## MgSc2Au4In, slab cut parallel to the (11-20) plane, film thickness ~12 Å, {110}-oriented with respect to the parent cubic axes
DFT-PBEsol results
calculated band gap: 0.0 eV

## (1 0 0) Ca2CuO3 surface in Immm, 8.1-Å-thick slab
DFT-HSE06 results
work function: 3.4 eV

## Ag2Au2AsF in Fdd2
DFT-PBEsol results
formation energy: -0.1 eV/atom

## Hf3Zr2WSi6C12 in P31m
PET-OMat-S (machine-learned potential) results
bulk modulus: 167 GPa

## rhombohedral BaTiO3 in R3m, substitutional Co impurity at the Ti site (CoTi), 1 in every 9 substituted
DFT-HSE06 results
calculated gap between filled and empty levels: 1.999 eV
net spin moment of the cell: 5 μB
largest spin moment on one atom: 3.236 μB

## PtCu2Al in F-43m
WC results
density of states within about 0.2 eV of the Fermi level: 0.313 states/eV per atom
mean Fermi velocity: 10.30 10⁵ m/s

## TiCuAg3Al in Amm2
PET-MAD-S 1.6 (machine-learned potential) results
highest zone-centre vibration of the computed cell: 268.4 cm⁻¹
energy of mixing from TiCu4Al and TiAg4Al in the Cmmm structure: 42.15 meV/atom

## (1 1 0) Ag4CuAl3 surface in P2/m, 12.3-Å-thick slab
r2SCAN+D4+SOC results
work function: 4.5 eV

## Ti2ZnN, slab cut parallel to the (10-10) plane, approximately 13 Å thick, with Cr on the outermost Ti sites
DFT-HSE06 results
remark: doubtful
work function: 3.4 eV

## Ni2CuTe2S4 in Cm
HISS+SOC results
calculated band gap: 0.0 eV

## wadsleyite (Mg2SiO4) in Imma, Mn substituting for Mg (site 1 of 3), 1 in 8
DD-RSH-CAM results
calculated widest gap near the Fermi level: 7.688 eV
calculated gap between filled and empty levels: 7.688 eV
net spin moment of the cell: 5 μB
largest spin moment on one atom: 4.485 μB
experiment: undoped Mg2SiO4 (forsterite, Pnma): optical gap 7.5 eV (single crystal, onset of absorption, possibly excitonic, band gap may be higher, optical transmission)

## (0 0 1) Cd2CuP2O8 surface in P-1, 19.5-Å-thick slab
DFT-HSE06 results
surface energy: 0.3 J/m2

## In5GaPAs5 in Cm
DFT-r2SCAN results
density: 5.384 g/cm³
mean distance to the nearest neighbour: 2.536 Å
lattice constant a: 7.347 Å
lattice constant b: 12.74 Å
lattice constant c: 7.334 Å
β of the conventional cell: 109.4 °

## AgCd2InSe4 in I-42m, substitutional Au impurity at the Ag site (AuAg), 1 in every 4 substituted
DFT-HSE06 results
substitution energy: 0.6 eV

## CdZn3Te4 in P1, substitutional Ga impurity at the Cd site (GaCd), 1 in every 4 substituted
DFT-r2SCAN results
calculated widest gap near the Fermi level: 1.275 eV
calculated gap between filled and empty levels: 0.000 eV

## Sb4SeTe5 in P2/m, sheet, 1 layer
r2SCAN+rVV10 results
electron affinity: 4.3 eV

## Mo6PtAl in P-4m2, neutral Mo-on-Al antisite (MoAl), simulation box of 32 atoms
HISS results
density of states within about 0.4 eV of the Fermi level: 0.560 states/eV per atom

## Zr2IrP in P21/m
r2SCAN+SOC results
remark: doubtful: it includes the strain energy of another functional's geometry
formation energy: -1.2 eV/atom

## Li2B2S5 in Cmcm, substitutional Ge impurity at the B site (GeB), 1 in every 8 substituted
LAK results
net spin moment of the cell: 1 μB
largest spin moment on one atom: 0.288 μB

## CaNi4Ga8 in C2/m, substitutional Pt impurity at the Ni site (PtNi), 1 in every 8 substituted
r2SCAN+rVV10 results
remark: doubtful: it includes the strain energy of another functional's geometry
substitution energy: -0.5 eV

## (0 1 0) TlInF3 surface in C2/m, 4.4-Å-thick slab
DFT-PBEsol results
ionization potential: 6.6 eV

## In2CrTeO8 in Cmmm, F substituting for O (next to 1 Cr), 1 in 16
DFT-HSE06 results
calculated gap between filled and empty levels: 2.026 eV
net spin moment of the cell: 5 μB
largest spin moment on one atom: 2.533 μB

## In5AlP5As in Pm, Hg substituting for In (site 1 of 5), 1 in 20
AM05 results
calculated widest gap near the Fermi level: 0.802 eV
calculated gap between filled and empty levels: 0.000 eV

## Sn3Ge2Si7 in Cm, neutral Si vacancy (VSi) (site 3 of 7), vs. pure elements, 36 atoms/cell
AM05 results
remark: doubtful: it includes the strain energy of another functional's geometry
formation energy: 0.2 eV

## CdSe in C2
MACE-MPA-0 (machine-learned potential) results
volume: 27 Å³/atom
experiment: CdSe (P63mc): volume 28.05 Å³/atom (diffraction)

## (0 0 1) RbIF surface in I4/mmm, 10.3-Å-thick slab
DFT-r2SCAN results
work function: 7.0 eV

## (1 1 0) Fe2AlSi surface in P4/mmm, 3.9-Å-thick slab
HISS results
remark: doubtful: it includes the strain energy of another functional's geometry
surface energy: 0.6 J/m2

## H8CdCuO4Cl4 in P-1, substitutional S impurity at the Cl site (SCl) (2-fold site), 1 in every 12 substituted
DFT-r2SCAN results
substitution energy: 2.5 eV

## TiCu2 in Cmcm, (100) surface, 3.9 Å film
WC results
remark: doubtful: it includes the strain energy of another functional's geometry
surface energy: 2.3 J/m2

## MgPd5Zn2 in I4/mmm
DFT-r2SCAN results
density of states within about 0.4 eV of the Fermi level: 0.237 states/eV per atom

## (1 1 0) HfZrMoIr surface in F-43m, 11.5-Å-thick slab
DFT (LDA) results
remark: doubtful: it includes the strain energy of another functional's geometry
surface energy: 2.6 J/m2

## (0 0 1) ScAsSe surface in Pnma, 13.6-Å-thick slab
DFT-HSE06 results
calculated band gap: 0.6 eV